First-principles data

[PBE] AuHgPb8 (C222), +3% biaxial strain in the (010) plane: lattice constant a = 7.462 Å, lattice constant b = 11.95 Å, c = 7.172 Å, density ρ = 10.67 g/cc, mean distance to the closest neighbouring atom = 3.040 Å, shortest Hg–neighbor distance in the first coordination shell = 3.159 Å
[r2SCAN] Ge5PbSi4 (I-4m2), biaxially strained by -1% in the (001) plane: lattice constant a = 3.970 Å, c = 28.90 Å, density ρ = 4.977 g/cc, mean distance to the closest neighbouring atom = 2.431 Å, shortest Si–neighbor distance in the first coordination shell = 2.399 Å, longest Si–neighbour distance in the first coordination sphere = 2.418 Å
[PBEsol] Ge2Ni3PtSi2 (Pm), biaxially strained by +3.6% in the (100) plane: lattice constant a = 5.118 Å, lattice constant b = 3.581 Å, c = 5.990 Å, density ρ = 8.663 g/cc, mean distance to the closest neighbouring atom = 2.337 Å, shortest Ge–neighbor distance in the first coordination shell = 2.393 Å
[PBE+D3(BJ)] GeSSe (P3m1), -0.5% uniaxial deformation along [1-100]: lattice constant a = 3.500 Å, c = 5.863 Å, density ρ = 4.888 g/cc, mean distance to the closest neighbouring atom = 2.475 Å, shortest Ge–neighbor distance in the first coordination shell = 2.446 Å, longest Ge–neighbour distance in the first coordination sphere = 2.534 Å [lab value: unstrained GeSSe (α): density = 4 g/cm³]
[PBEsol] Br8CdLi3Na3 (C2/m): lattice constant a = 11.39 Å, lattice constant b = 11.40 Å, c = 7.974 Å, density ρ = 3.778 g/cc, mean distance to the closest neighbouring atom = 2.796 Å, β (conventional cell) = 134.4 degrees
[PBEsol] antifluorite disodium oxide: lattice constant a = 5.529 Å, density ρ = 2.436 g/cc, mean distance to the closest neighbouring atom = 2.394 Å, shortest Na–neighbor distance in the first coordination shell = 2.394 Å, longest Na–neighbour distance in the first coordination sphere = 2.394 Å [lab value: a = 5.55 Å (fluorite, X-ray diffraction), density = 2.395 g/cm³]
[PBEsol] SrRuO3 (I4/mcm), +1.5% biaxial strain in the (001) plane: lattice constant a = 5.571 Å, c = 7.805 Å, density ρ = 6.490 g/cc, mean distance to the closest neighbouring atom = 2.089 Å, shortest Sr–neighbor distance in the first coordination shell = 2.544 Å, longest Sr–neighbour distance in the first coordination sphere = 3.021 Å [lab value: unstrained SrRuO3 (orthorhombic, Pnma): density = 6.484 g/cm³]
[PBEsol] CsInO2 (P63/mmc), at 16 GPa: lattice constant a = 3.289 Å, c = 12.58 Å, density ρ = 7.883 g/cc, mean distance to the closest neighbouring atom = 2.341 Å, shortest Cs–neighbor distance in the first coordination shell = 2.802 Å, longest Cs–neighbour distance in the first coordination sphere = 2.802 Å
[PBEsol] Ti2TaNb2N5 (C2/m), +1% biaxial strain in the (010) plane: lattice constant a = 10.23 Å, lattice constant b = 3.015 Å, c = 7.598 Å, density ρ = 8.694 g/cc, mean distance to the closest neighbouring atom = 2.134 Å, shortest Ti–neighbor distance in the first coordination shell = 2.111 Å
[PBE+U] Ag4CoNi3O8 (C2/m): lattice constant a = 10.42 Å, lattice constant b = 6.535 Å, c = 6.303 Å, β (conventional cell) = 125.0 degrees
[PBE] Ir3O8Ru (R-3), biaxially strained by -1.6% in the (0001) plane: lattice constant a = 6.839 Å, c = 8.604 Å, density ρ = 11.52 g/cc, mean distance to the closest neighbouring atom = 1.982 Å, shortest O–neighbor distance in the first coordination shell = 1.980 Å, longest O–neighbour distance in the first coordination sphere = 2.017 Å
[PBEsol] ordered MgSn0.5Si0.5O3 (R3): lattice constant a = 5.043 Å, c = 13.62 Å, density ρ = 4.838 g/cc, mean distance to the closest neighbouring atom = 1.882 Å
[PBEsol] CrMoN2 (P63/mmc): lattice constant a = 2.739 Å, c = 10.86 Å, density ρ = 8.282 g/cc, mean distance to the closest neighbouring atom = 2.049 Å, shortest N–neighbor distance in the first coordination shell = 2.012 Å, longest N–neighbour distance in the first coordination sphere = 2.160 Å
[PBE] Li2TaNbO6 (R-3), +3% uniaxial strain along [11-20]: lattice constant a = 5.239 Å, c = 13.72 Å, density ρ = 5.768 g/cc, mean distance to the closest neighbouring atom = 2.002 Å, shortest Nb–neighbor distance in the first coordination shell = 1.989 Å, longest Nb–neighbour distance in the first coordination sphere = 2.014 Å
[PBEsol] Ti3Zn (Pmm2), +1.5% biaxial strain in the (001) plane: lattice constant a = 2.821 Å, lattice constant b = 4.727 Å, c = 4.828 Å, density ρ = 5.391 g/cc, mean distance to the closest neighbouring atom = 2.763 Å, shortest Zn–neighbor distance in the first coordination shell = 2.741 Å
[PBE] CrB-type SrSi (Cmcm), +1.2% biaxial strain in the (100) plane: lattice constant a = 4.776 Å, lattice constant b = 11.53 Å, c = 4.096 Å, density ρ = 3.409 g/cc, mean distance to the closest neighbouring atom = 2.889 Å, shortest Sr–neighbor distance in the first coordination shell = 3.264 Å [lab value: SrSi (Cmcm): a = 4.83, b = 11.33, c = 4.04 Å (diffraction, on the paper's own axes); unstrained SrSi (CrB type (CaSi isotype), Cmcm): density = 3.47 g/cm³ (single crystal, X-ray density)]